HfZrO4 in P-4m2, biaxially strained by -1.2% in the (001) plane by HSE -> calculated minimum direct band gap 6.070 eV
HgBa2CuO4 in P4/mmm by GGA-PBEsol -> cell volume per atom 18.0 Å3/atom
Hf2N2S in P63/mmc by GGA-PBEsol -> CBM effective mass 0.44 m_0
SnZnO2 in P4mm by DFT-LDA (remark: doubtful: it includes the strain energy of another functional's geometry) -> ΔH_f -1.38 eV per atom
RbPrV4P4 in P4/mmm by GGA-PBE (remark: 4f levels left out) -> calculated band gap on the k-point mesh, which may exceed the true gap (0 if below 0.1 eV) 0.00 eV
AlB6N6P in Fmm2 by PBE+D3(BJ) -> a 2.650 Å, unit-cell edge length b 6.760 Å, lattice parameter c 33.20 Å, theoretical density 2.310 g cm⁻³, mean nearest-neighbour distance 1.490 Å
LiYO2 in I41/amd, in the unit cell of LiInO2 by GGA-PBEsol -> mean nearest-neighbour distance 2.171 Å, average distance from the Y site to its 6 nearest neighbors 2.191 Å
Hf2CSi in R-3m, at 4 GPa by MACE-MPA-0 (machine-learned potential) -> cell volume per atom 15.2 Å3/atom
CdZn3S2Se2 in P3m1, uniaxial [1-100] strain of -2.4% by GGA-PBE -> total energy per atom referenced to zero strain 2.963 meV/atom, uniaxial stress (tension positive) -1.618 GPa
CdSn5O6 in Pm by rVV10 -> a 5.935 Å, unit-cell edge length b 3.447 Å, lattice parameter c 10.93 Å, theoretical density 6.041 g cm⁻³, mean nearest-neighbour distance 2.163 Å, β (conventional cell) 99.78 °
AlB2-type MgB2 in P6/mmm by r²SCAN -> electronic density of states near the Fermi level (within about 0.2 eV) 0.218 states/eV per atom, mean carrier speed at the Fermi energy 8.762 10⁵ m/s, Hill shear modulus 129.2 GPa, Young's modulus (Voigt–Reuss–Hill average) 303.3 GPa, C11 456.4 GPa, C12 42.26 GPa; vs experiment: shear modulus = 115.6 GPa (polycrystal, 295 K, resonant ultrasound spectroscopy), Young's modulus = 273.5 GPa (ceramic, resonant ultrasound spectroscopy)
Pb3In2S6 in P3m1 by DFT-LDA -> ΔH_f -0.54 eV per atom
Sc2GaN3 in P-3m1, +0.5% biaxial strain in the (0001) plane by SCAN -> calculated electronic band gap 1.22 eV
CdSnSeTe in P3m1, in the unit cell of CdZnSeTe by GGA-PBEsol -> electronic density of states near the Fermi level (within about 0.2 eV) 0.209 states/eV per atom, mean carrier speed at the Fermi energy 5.459 10⁵ m/s
SnGe3 in P3m1 by PET-MAD-S 1.6 (machine-learned potential) -> frequency of the lowest Γ-point optical mode (negative values denote imaginary frequencies) 39.51 1/cm
HfTa2NbC4 in Cmmm, uniaxial [100] strain of +3% by r²SCAN+rVV10 -> calculated electronic band gap 0.00 eV
Ni15Al4Ge in P4/mmm, +1.5% shear strain between [110] and [001] by GGA-PBEsol -> magnetic moment 0.00 μ_B/atom
Hg7SeSTe5 in Cm, under biaxial strain of +1.5% in the (001) plane, other dimensions fixed by DFT-LDA -> mean nearest-neighbour distance 2.710 Å, shortest Te–neighbor distance in the first coordination shell 2.792 Å, longest center-to-vertex distance in the Te coordination polyhedron 2.834 Å
PbZnSSe in Pmm2 by PET-OMAD-S (machine-learned potential) -> frequency of the lowest Γ-point optical mode (negative values denote imaginary frequencies) -97.69 1/cm
WMo2N3 in P-3m1 by r²SCAN -> cell volume per atom 10.0 Å3/atom
V3MoO6 in R3 by r²SCAN (remark: doubtful) -> magnetic moment 0.30 μ_B/atom
beta-Si3N4 in P63/m, [1-100] axis strained by +3.6%, remaining dimensions unchanged by r²SCAN -> hole effective mass m_h* harmonically averaged over directions 1.091 m_0, total energy per atom referenced to zero strain 17.96 meV/atom, uniaxial stress (tension positive) 15.35 GPa
Li2H6SeSO10 in P1 by GGA-PBEsol (remark: doubtful) -> theoretical density 2.450 g cm⁻³, a 5.362 Å, unit-cell edge length b 5.461 Å
Al3PAs2 in I-4m2, uniaxial [100] strain of +2.25% by GW (G0W0 from PBE) -> calculated electronic band gap 1.91 eV
Ge3Si11 in Imm2, +3% uniaxial strain along [100] by GGA-PBEsol -> a 3.992 Å, unit-cell edge length b 3.871 Å, lattice parameter c 37.87 Å, theoretical density 2.990 g cm⁻³, mean nearest-neighbour distance 2.373 Å, shortest Si–neighbor distance in the first coordination shell 2.359 Å
GaAlNP in Cm, biaxially strained by +1.6% in the (001) plane by DFT-LDA -> calculated electronic band gap 0.17 eV
Ge2Al2Te5 in P-3m1 by DFT-LDA -> frequency of the lowest Γ-point optical mode (negative values denote imaginary frequencies) -46.18 1/cm
AlBP2 in C2/m by rev-vdW-DF2 -> a 10.80 Å, unit-cell edge length b 3.264 Å, lattice parameter c 7.233 Å, theoretical density 2.833 g cm⁻³, mean nearest-neighbour distance 2.003 Å, β (conventional cell) 113.5 °
wurtzite CdTe by PW91 (remark: without LO-TO splitting) -> highest Γ-point phonon frequency 138 1/cm; vs experiment: CdTe (F-43m): highest zone-centre phonon = 141 cm⁻¹ (Raman scattering)
Ga4As3P in P-43m, in the unit cell of In4As3P by GGA-PBE -> mean nearest-neighbour distance 2.631 Å, average distance from the Ga site to its 4 nearest neighbors 2.654 Å
Mo2S3Se, sheet, +1.5% uniaxial strain along a shortest lattice vector, other dimensions held by GGA-PBEsol (remark: doubtful) -> electron affinity χ 3.99 eV
Co2PdFe in P21/m, -2.25% biaxial strain in the (001) plane by GGA-PBEsol -> electronic density of states near the Fermi level (within about 0.2 eV) 1.050 states/eV per atom, spin polarization near the Fermi level -69.60 %, highest spin moment of any atom 2.564 μB, total energy per atom referenced to zero strain 6.384 meV/atom, ⟨σ_∥⟩ (tension positive) -4.455 GPa